formula  space group  system  functional  result  measured
orthorhombic Al₃Mg₅  Amm2  -  PET-OMAD-S (machine-learned potential)  Hill shear modulus 8.34 GPa; VRH Young's modulus 23.62 GPa; highest phonon frequency at q = 0 for the cell used in the calculation 286.6 cm-1; Poisson's ratio from the Hill-averaged bulk and shear moduli 0.416; aggregate compressional wave velocity VP 5.224 km s⁻¹; speed of sound (shear waves, polycrystal) 1.976 km s⁻¹  -
sinoite (Si₂N₂O)  -  -  PET-OMAD-S (machine-learned potential)  Hill shear modulus 97.02 GPa; VRH Young's modulus 232.1 GPa; Poisson's ratio from the Hill-averaged bulk and shear moduli 0.196; aggregate compressional wave velocity VP 9.620 km s⁻¹; speed of sound (shear waves, polycrystal) 5.913 km s⁻¹; θD from elastic constants 848.8 K  shear modulus = 92 GPa (ceramic, hot-pressed), Young's modulus = 220 GPa (ceramic, hot-pressed), Poisson's ratio = 0.2 (ceramic, extrapolated to zero porosity, MgO additive, ultrasonic phase comparison)
trigonal GaBaGeH  P3m1  -  PET-OMAD-S (machine-learned potential)  Hill shear modulus 30.56 GPa; VRH Young's modulus 74.92 GPa; elastic tensor component C11 104.5 GPa; elastic tensor component C12 28.19 GPa; elastic tensor component C13 26.23 GPa; elastic tensor component C33 56.67 GPa  -
cubic Zr  Fm3̄m  -  PET-MAD-S 1.6 (machine-learned potential)  Hill shear modulus 16.72 GPa; VRH Young's modulus 46.58 GPa; elastic tensor component C11 75.60 GPa; elastic tensor component C12 71.01 GPa; elastic tensor component C44 45.31 GPa; Poisson's ratio from the Hill-averaged bulk and shear moduli 0.393  Zr (P63/mmc): Young's modulus = 95 GPa (298 K, commercial purity); Zr (hcp, P63/mmc): shear modulus = 36 GPa (polycrystal, commercially pure grade 702, may contain Hf); Zr (α (hcp), P63/mmc): Poisson's ratio = 0.35 (298 K)
NaCl  -  -  DFT (PBEsol)  Hill shear modulus 15.64 GPa; VRH Young's modulus 39.25 GPa; elastic tensor component C11 56.99 GPa; elastic tensor component C12 11.46 GPa; elastic tensor component C44 12.12 GPa  shear modulus = 14.8 GPa (treated as isotropic solid), Young's modulus = 40 GPa (rock salt), C11 = 48.7 GPa (single crystal, 298 K, adiabatic), C12 = 12.8 GPa (halite, single crystal, 298 K), C44 = 13 GPa (single crystal)
alpha-CsCl  Pm3̄m  -  DFT (PBE)  Hill shear modulus 10.41 GPa; VRH Young's modulus 26.99 GPa; elastic tensor component C11 41.32 GPa; elastic tensor component C12 12.45 GPa; elastic tensor component C44 8.34 GPa; Poisson's ratio from the Hill-averaged bulk and shear moduli 0.296  shear modulus = 9.91 GPa (CsCl type, 293 K, Hill average from single-crystal constants, ultrasonic pulse), Young's modulus = 25 GPa, C11 = 36.7 GPa (single crystal, 300 K), C12 = 8.82 GPa (CsCl type, single crystal, 298 K), C44 = 8 GPa (CsCl structure, single crystal, 298 K, adiabatic, ultrasonic), Poisson's ratio = 0.27
ZnSiN2  R3m  +4.5% biaxial strain in the (11-20) plane  DFT (PBEsol)  Hill shear modulus 84.39 GPa; VRH Young's modulus 203.6 GPa; strain energy 43.65 meV atom⁻¹; half-trace of the in-plane stress tensor (compression negative) 14.20 GPa; Poisson's ratio from the Hill-averaged bulk and shear moduli 0.206  -
monoclinic ordered Mg₀.₂₅Zn₀.₇₅O  Cm  -  PET-OMAD-S (machine-learned potential)  Hill shear modulus 40.08 GPa; VRH Young's modulus 109.4 GPa; highest phonon frequency at q = 0 for the cell used in the calculation 543.0 cm-1; formation energy referenced to the P63mc phases of ZnO and MgO -4.034 meV atom⁻¹; Poisson's ratio from the Hill-averaged bulk and shear moduli 0.365; aggregate compressional wave velocity VP 6.153 km s⁻¹  -
antifluorite K2Se  Fm-3m  -  DFT (PBEsol)  Hill shear modulus 8.77 GPa; VRH Young's modulus 22.54 GPa; elastic tensor component C11 30.79 GPa; elastic tensor component C12 10.83 GPa; elastic tensor component C44 8.05 GPa; highest phonon frequency at q = 0 for the cell used in the calculation 152.9 cm-1  -
AlB2-type TiB₂  P6/mmm  -  DFT (PBEsol)  Hill shear modulus 271.1 GPa; VRH Young's modulus 606.6 GPa; elastic tensor component C11 679.6 GPa; elastic tensor component C12 67.88 GPa; elastic tensor component C13 109.4 GPa; elastic tensor component C33 475.8 GPa  shear modulus = 263 GPa, Young's modulus = 530 GPa (powder, reinforcement particulate), C11 = 671 GPa (hexagonal), C12 = 48.98 GPa (single crystal, 300 K), C13 = 99 GPa (hexagonal), C33 = 462 GPa (hexagonal)
LaPb3  Pm-3m  -  PET-OMAD-S (machine-learned potential)  Hill shear modulus 8.71 GPa; VRH Young's modulus 24.53 GPa; elastic tensor component C11 47.96 GPa; elastic tensor component C12 42.83 GPa; elastic tensor component C44 18.48 GPa; Poisson's ratio from the Hill-averaged bulk and shear moduli 0.408  -
tetragonal ordered Ga₀.₅In₀.₅As  I4̄2d  -  r2SCAN meta-GGA  Hill shear modulus 37.01 GPa; VRH Young's modulus 93.45 GPa; elastic tensor component C11 99.87 GPa; elastic tensor component C12 48.75 GPa; elastic tensor component C13 48.90 GPa  -
FeSi-type OsSi  -  -  DFT (PBEsol)  Hill shear modulus 84.02 GPa; VRH Young's modulus 225.1 GPa; elastic tensor component C11 275.4 GPa; elastic tensor component C12 212.8 GPa; elastic tensor component C44 158.6 GPa  -
cubic BN  -  -  DFT-LDA  Hill shear modulus 402.1 GPa; VRH Young's modulus 905.2 GPa; elastic tensor component C11 821.8 GPa; elastic tensor component C12 193.3 GPa; elastic tensor component C44 474.3 GPa; Poisson's ratio from the Hill-averaged bulk and shear moduli 0.126  shear modulus = 405 GPa (cubic, polycrystal, 298 K), Young's modulus = 850 GPa (cubic, ceramic, 298 K), C11 = 820 GPa (cubic (c-BN)), C12 = 190 GPa (cubic (c-BN)), C44 = 480 GPa (cubic), Poisson's ratio = 0.15 (cubic)
orthorhombic Sr₂Ge  Pnma  -  DFT (PBEsol)  Hill shear modulus 17.29 GPa; VRH Young's modulus 43.40 GPa; Poisson's ratio from the Hill-averaged bulk and shear moduli 0.255; aggregate compressional wave velocity VP 3.532 km s⁻¹; speed of sound (shear waves, polycrystal) 2.025 km s⁻¹  -
InN  -  -  DFT (PBEsol)  Hill shear modulus 53.99 GPa; VRH Young's modulus 142.9 GPa; elastic tensor component C11 214.3 GPa; elastic tensor component C12 106.3 GPa; elastic tensor component C13 88.16 GPa; elastic tensor component C33 222.1 GPa  C12 = 104 GPa (298 K); InN (P63mc): C11 = 225 GPa (film, grazing-incidence inelastic x-ray scattering), C13 = 108 GPa (film, grazing-incidence inelastic x-ray scattering), C33 = 265 GPa (film, grazing-incidence inelastic x-ray scattering)
AlAs  -  +1.5% uniaxial deformation along [001]  DFT (PBEsol)  Hill shear modulus 39.45 GPa; VRH Young's modulus 99.80 GPa; strain energy 1.160 meV atom⁻¹; uniaxial normal stress (compression negative) 1.116 GPa; Poisson's ratio from the Hill-averaged bulk and shear moduli 0.265  unstrained AlAs (F-43m): shear modulus = 42.4 GPa, Young's modulus = 116 GPa, Poisson's ratio = 0.27
tetragonal ordered Sc₀.₅In₀.₅N  P4/mmm  1/1 superlattice  PET-OMat-S (machine-learned potential)  Hill shear modulus 111.2 GPa; VRH Young's modulus 275.9 GPa; Poisson's ratio from the Hill-averaged bulk and shear moduli 0.240; aggregate compressional wave velocity VP 7.173 km s⁻¹; speed of sound (shear waves, polycrystal) 4.193 km s⁻¹; θD from elastic constants 599.3 K  -
rhombohedral ordered In₀.₅Ga₀.₅N  R3m  -  PET-OMAD-S (machine-learned potential)  Hill shear modulus 67.88 GPa; VRH Young's modulus 176.7 GPa; elastic tensor component C11 249.2 GPa; elastic tensor component C12 96.71 GPa; elastic tensor component C13 85.64 GPa; elastic tensor component C33 303.5 GPa  -
BeZnSe2  P-4m2  -  DFT (PBEsol)  Hill shear modulus 38.32 GPa; VRH Young's modulus 97.74 GPa; highest phonon frequency at q = 0 for the cell used in the calculation 518.7 cm-1; formation energy referenced to the F4̄3m phases of ZnSe and BeSe 25.09 meV atom⁻¹; Poisson's ratio from the Hill-averaged bulk and shear moduli 0.275; aggregate compressional wave velocity VP 4.997 km s⁻¹  -
zinc-blende Si₀.₅Ge₀.₅  -  -1.5% isotropic strain within the (001) plane  DFT (PBEsol)  Hill shear modulus 58.09 GPa; VRH Young's modulus 142.9 GPa; strain energy 4.690 meV atom⁻¹; half-trace of the in-plane stress tensor (compression negative) -2.353 GPa; Poisson's ratio from the Hill-averaged bulk and shear moduli 0.230  -
rock-salt LiI  -  -  DFT (PBEsol)  Hill shear modulus 15.06 GPa; VRH Young's modulus 36.99 GPa; elastic tensor component C11 42.75 GPa; elastic tensor component C12 12.67 GPa; elastic tensor component C44 15.07 GPa; highest phonon frequency at q = 0 for the cell used in the calculation 173.1 cm-1  shear modulus = 10.89 GPa (rock salt, single crystal, 295 K, Hill average of single-crystal constants, ultrasonic pulse), Young's modulus = 27.45 GPa (NaCl structure, polycrystal, 298 K, Voigt-Reuss-Hill average of single-crystal constants, from single-crystal elastic constants), C11 = 29.2 GPa (an adiabatic constant, at room temperature), C12 = 14 GPa (rock salt, single crystal), C44 = 14 GPa (rocksalt, 298 K, room-temperature data)
In2PAs  R-3m  -  MACE-MPA-0 (machine-learned potential)  Hill shear modulus 30.36 GPa; VRH Young's modulus 79.64 GPa; elastic tensor component C11 110.0 GPa; elastic tensor component C12 48.73 GPa; elastic tensor component C13 54.09 GPa; elastic tensor component C33 100.3 GPa  -
Ir  -  -  MACE-MPA-0 (machine-learned potential)  Hill shear modulus 227.7 GPa; VRH Young's modulus 584.0 GPa; elastic tensor component C11 706.2 GPa; elastic tensor component C12 317.5 GPa; elastic tensor component C44 253.2 GPa; Poisson's ratio from the Hill-averaged bulk and shear moduli 0.282  shear modulus = 200 GPa, Young's modulus = 528 GPa, C11 = 580 GPa (single crystal, 300 K), C12 = 242 GPa (single crystal, 300 K), C44 = 256 GPa (fcc, 298 K), Poisson's ratio = 0.26 (fcc, 293 K)
Au  -  under 3 GPa  PET-OMAD-S (machine-learned potential)  Hill shear modulus 21.14 GPa; VRH Young's modulus 60.99 GPa; elastic tensor component C11 194.4 GPa; elastic tensor component C12 167.7 GPa; elastic tensor component C44 28.78 GPa; Poisson's ratio from the Hill-averaged bulk and shear moduli 0.443  Au (Fm-3m) at ambient pressure: shear modulus = 28.5 GPa (polycrystal, hard-drawn); Au (cubic, Fm-3m) at ambient pressure: C44 = 42 GPa (single crystal, 296.5 K); Au (fcc, Fm-3m) at ambient pressure: Young's modulus = 78 GPa, C11 = 186 GPa (single crystal, 298 K), C12 = 157 GPa, Poisson's ratio = 0.42 (as drawn)
cubic ordered LaAs₀.₇₅P₀.₂₅  Pm3̄m  -  DFT (PBEsol)  Hill shear modulus 42.86 GPa; VRH Young's modulus 107.6 GPa; highest phonon frequency at q = 0 for the cell used in the calculation 179.2 cm-1; formation energy referenced to the Fm3̄m phases of LaP and LaAs 5.615 meV atom⁻¹; Poisson's ratio from the Hill-averaged bulk and shear moduli 0.255; aggregate compressional wave velocity VP 4.658 km s⁻¹  -
cubic PbSc₃C  Pm3̄m  -  PET-OMAD-S (machine-learned potential)  Hill shear modulus 78.74 GPa; VRH Young's modulus 186.1 GPa; elastic tensor component C11 219.7 GPa; elastic tensor component C12 36.16 GPa; elastic tensor component C44 71.07 GPa; Poisson's ratio from the Hill-averaged bulk and shear moduli 0.181  -
Ti2VCN2  I4mm  -  PET-OMat-S (machine-learned potential)  Hill shear modulus 173.1 GPa; VRH Young's modulus 427.9 GPa; elastic tensor component C11 490.8 GPa; elastic tensor component C12 178.3 GPa; elastic tensor component C13 145.1 GPa; elastic tensor component C33 509.5 GPa  -
tetragonal GaB₂N₂P  I4̄m2  -  MACE-MPA-0 (machine-learned potential)  Hill shear modulus 90.72 GPa; VRH Young's modulus 230.7 GPa; elastic tensor component C11 312.3 GPa; elastic tensor component C12 26.68 GPa; elastic tensor component C13 148.5 GPa; elastic tensor component C33 259.4 GPa  -
tetragonal Ti₂HfC₃  I4/mmm  -  PET-OMAD-S (machine-learned potential)  Hill shear modulus 163.2 GPa; VRH Young's modulus 399.9 GPa; elastic tensor component C11 452.5 GPa; elastic tensor component C12 169.6 GPa; elastic tensor component C13 101.2 GPa; elastic tensor component C33 532.7 GPa  -
chalcopyrite GaLiTe₂  I4̄2d  under 1 GPa  PET-OMAD-S (machine-learned potential)  Hill shear modulus 13.09 GPa; VRH Young's modulus 34.75 GPa; elastic tensor component C11 44.70 GPa; elastic tensor component C12 25.76 GPa; elastic tensor component C13 28.74 GPa; elastic tensor component C33 46.72 GPa  -
In2AlSbAs2  I-4m2  -  PET-OMAD-S (machine-learned potential)  Hill shear modulus 23.17 GPa; VRH Young's modulus 60.43 GPa; elastic tensor component C11 86.46 GPa; elastic tensor component C12 26.29 GPa; elastic tensor component C13 41.50 GPa; elastic tensor component C33 71.24 GPa  -